compound, symmetry, functional, enthalpy of formation [eV per atom], experiment
NaSrAs, Pnma, HSE06+D3, -1.07, -
HfNiP, P-6m2, r2SCAN meta-GGA, -1.16, -
RhAuBi4, P4/mmm, r2SCAN meta-GGA, -0.09, -
MgCN2, I-42d, r2SCAN+rVV10, -0.25, MgCN2 (R-3m): formation enthalpy -60.3 kcal/mol (298 K)
La2Y2OsBr4, C2/c, r2SCAN meta-GGA, -1.48, -
Na2InO2F, P-3m1, r2SCAN meta-GGA, -2.24, -
RhZn2, Cmcm, GGA-PBEsol, -0.38, -
YbAl2Ge2, P-3m1, r2SCAN meta-GGA, -0.50, -
Ra5Ba, Cmmm, r2SCAN meta-GGA, 0.00, -
Nb2CN, P4/mmm, r2SCAN meta-GGA, -0.88, -
Ca3MgPd2Cd4, P4/mbm, r2SCAN meta-GGA, -0.51, -
clinopyroxene ZnSiO3, C2/c, r2SCAN meta-GGA, -2.46, "formation enthalpy -1262 kJ/mol (monoclinic, 298 K)"
CsYHgTe3, Cmcm, r2SCAN+rVV10, -1.20, -
CuBe, Pm-3m, r2SCAN+rVV10, -0.11, -
CdGa2SiAs4, I-42m, HSE06 hybrid DFT, -0.31, -
Cs2SnBi2, Ibam, r2SCAN meta-GGA, -0.45, -
ZnIBr, I212121, r2SCAN+rVV10, -0.83, -
CaGaAlO4, Imma, HSE06 hybrid DFT, -2.62, -
Ba4Mg21Te5, P321, r2SCAN+rVV10, -0.55, -
SrHg, Pm-3m, r2SCAN meta-GGA, -0.58, -
ThOs2SiC, Cmcm, r2SCAN meta-GGA, -0.58, -
K4AgGaS4, I222, r2SCAN meta-GGA, -1.15, -
HfZrN2Se, P-3m1, r2SCAN meta-GGA, -1.89, -
HgSbAsS4, P1, r2SCAN+rVV10, -0.21, -
Ca2TiO4, I4/mmm, HSE06 hybrid DFT, -3.16, -
Zr2Cu, I4/mmm, r2SCAN+rVV10, -0.12, formation enthalpy -32.85 kJ/mol (high-temperature calorimetry)
ScZrBe2C2, P-6m2, r2SCAN meta-GGA, -0.61, -
Ag4TeSeS6, Cm, r2SCAN meta-GGA, -0.03, -
NaPd2S3, P63mc, r2SCAN+rVV10, -0.63, -
LuCuS2, P21/c, r2SCAN+rVV10, -1.54, -
Ca5Sb2O2, I4/mmm, HSE06 hybrid DFT, -1.90, -
LiMgOsH6, P-4m2, r2SCAN meta-GGA, -0.19, -